When Cd3Se2Te in Cmc21 (-3.6% uniaxial strain along [100], other dimensions held) is calculated with HSE06@PBE, the calculated band gap E_g is 1.4 eV.
When orthorhombic CoKO2 in #67 (+3% (001) biaxial strain, out-of-plane dimension fixed) is calculated with LDA, the CBM effective mass is 3.04 m_e.
We ran PBEsol on tetragonal O6ReW in #123 and found that its crystal density is 7.122 g/cm3, its average nearest-neighbor distance is 1.886 Å, its cell parameter a is 3.787 Å, its c-axis length is 7.577 Å and its avg. NN distance at the Re site (6 neighbors) is 1.887 Å.
We ran PET-MAD-S 1.6 (machine-learned potential) on α-germanium nitride ((0001) biaxial strain, ε = +1.5%) and found that its atomic volume is 13 Å³/atom.
When trigonal Ge2InS5Sb in #156 is calculated with HSE06, the calculated band gap E_g is 1.0 eV.
We ran r2SCAN on cubic CoF6Hf in #225 (remark: doubtful) and found that its avg. NN distance at the Hf site (6 neighbors) is 1.999 Å.
We ran PBE on monoclinic GePd2Si in #11 (remark: doubtful: it includes the strain energy of another functional's geometry) and found that its heat of formation is -0.5 eV/atom.
When SrSnSe3 in P63mc is calculated with PBE, the calculated band gap E_g is 0.0 eV.
When rhombohedral CuMgO2 in #166 is calculated with PBE+D3(BJ) (remark: doubtful: it includes the strain energy of another functional's geometry), the heat of formation is -1.5 eV/atom.
When rhombohedral AlCu2Ir in #160 (at the lattice parameters of AgCu2Al) is calculated with LDA, the near-Fermi-level density of states (DOS, window half-width ≈ 0.2 eV) is 0.510 states/eV per atom.
When WMo3Se8 in P-6m2 (+1.5% biaxial strain in the (0001) plane) is calculated with r2SCAN, the calculated E_g (direct) is 1.255 eV.
When trigonal GaN2Sc in #156 (at the lattice parameters of InGaN2) is calculated with PBE, the average nearest-neighbor distance is 2.044 Å and the avg. NN distance at the Sc site (4 neighbors) is 2.115 Å.
When MgZn2O3 in C2/m (C2/m order with 44% unlike pairs) is calculated with PBEsol, the calculated band gap E_g is 1.7 eV. Measurements on MgZn2O3 (alloy, P63mc) find a band gap of 3.99 eV (film, optical transmission).
We ran PBEsol on cubic CGe3Sn4 in #215 and found that its atomic volume is 25 Å³/atom.
We ran HSE06 on a sheet of CoCl2 and found that its VBM depth below vacuum is 8.1 eV.
We ran PBE on hexagonal NaNbS2 in #194 (remark: without LO-TO splitting) and found that its top zone-centre optical mode is 405 cm^-1.
When Rh2O3(II)-type indium oxide (-1.5% (100) biaxial strain, out-of-plane dimension fixed) is calculated with PET-MAD-S 1.6 (machine-learned potential), the E_strain is 7.427 meV per atom and the average in-plane normal stress (+ tensile, − compressive) is -6.679 GPa.
We ran PBE on rhombohedral N5Nb2Ti3 in #166 ((10-10) biaxial strain, ε = -2.4%) and found that its cell parameter a is 3.067 Å, its c-axis length is 36.85 Å, its crystal density is 6.780 g/cm3, its average nearest-neighbor distance is 2.119 Å, its min. Nb–1NN distance is 2.170 Å and its longest Nb–X distance (X = first-shell neighbor) is 2.190 Å.
When CaInAs in P3m1 is calculated with PBE, the Hill-averaged shear modulus G_H is 20.40 GPa, the Young's modulus E in the Hill approximation is 51.43 GPa, the C11 is 71.76 GPa, the C12 is 23.14 GPa and the C13 is 22.93 GPa.
When hexagonal Co3Ge2Mo3Si in #174 is calculated with MACE-MPA-0 (machine-learned potential), the C44 is 114.1 GPa.
When Ta2VCN2 in Pm is calculated with rSCAN, the near-Fermi-level density of states (DOS, window half-width ≈ 0.2 eV) is 0.266 states/eV per atom.
When cadmoselite (cadmium selenide) ((0001) biaxial strain, ε = +1.2%) is calculated with PBE+D3(BJ), the atomic volume is 29 Å³/atom. Experimentally, unstrained CdSe (P63mc) has a volume of 28.05 Å³/atom (diffraction).
We ran PBE on Ba2TiSnO6 in Fm-3m (on the lattice of Ba2ZrSnO6) and found that its softest optical mode frequency at q = 0 (negative if unstable) is 100.7 cm^-1, its one-third of the trace of the high-frequency dielectric tensor is 5.598, its long-wavelength index of refraction (isotropic average) is 2.366 and its Δn (n_e − n_o) is 0.000.
We ran PBE on perovskite potassium zinc fluoride (ε_[001] = -1.5%, uniaxial) (remark: doubtful) and found that its hole effective mass m_h* harmonically averaged over directions is 1.145 m_e.
We ran TPSS on MnNbO4 in I-4m2 and found that its calculated band gap E_g is 0.0 eV.
When monoclinic SnTe4V in #10 ([100], [010] shear strain component = +2.25%) is calculated with HSEsol, the largest single-site spin moment (m_max) is 1.853 μ_B.
We ran r2SCAN on fluorite-type silica and found that its calculated E_g (direct) is 2.606 eV. Measurements on SiO2 (P42/mnm) find an optical gap of 8.75 eV (single crystal, 290 K, optical absorption threshold).
We ran PBE+U on Eu2Cu3Ga5 in P-4m2 and found that its net magnetization is 0.0 μB/atom.
When CoNi3W8 in Pm-3m is calculated with SevenNet-0 (machine-learned potential) (remark: without LO-TO splitting), the top zone-centre optical mode is 248 cm^-1.
We ran PBE+rVV10L on orthorhombic AgCu2Sn in #31 and found that its calculated band gap E_g is 0.0 eV.
We ran PBE+D3(BJ) on rhombohedral antimony triiodide ((0001) biaxial strain, ε = +0.5%) and found that its E_strain is 0.193 meV per atom and its average in-plane normal stress (+ tensile, − compressive) is 0.151 GPa.
When tetragonal Ba2N2Zn in #139 is calculated with PBEsol, the cell parameter a is 4.123 Å, the c-axis length is 12.81 Å, the crystal density is 5.610 g/cm3, the average nearest-neighbor distance is 2.130 Å and the longest Ba–X distance (X = first-shell neighbor) is 2.921 Å. When Ba2N2Zn (I4/mmm) is measured, a = 4.152, c = 13.055 Å (diffraction).